How well do first-principles methods describe Gd2CCl (R-3m)?

### Lattice constant c
| source | value | notes |
|---|---|---|
| DFT (PBEsol) | 20.04 Å | calculated |
| expt. | 20.308 Å | - |

### Lattice constant a
| source | value | notes |
|---|---|---|
| DFT (PBEsol) | 3.646 Å | calculated |
| expt. | 3.69 Å | X-ray powder diffraction |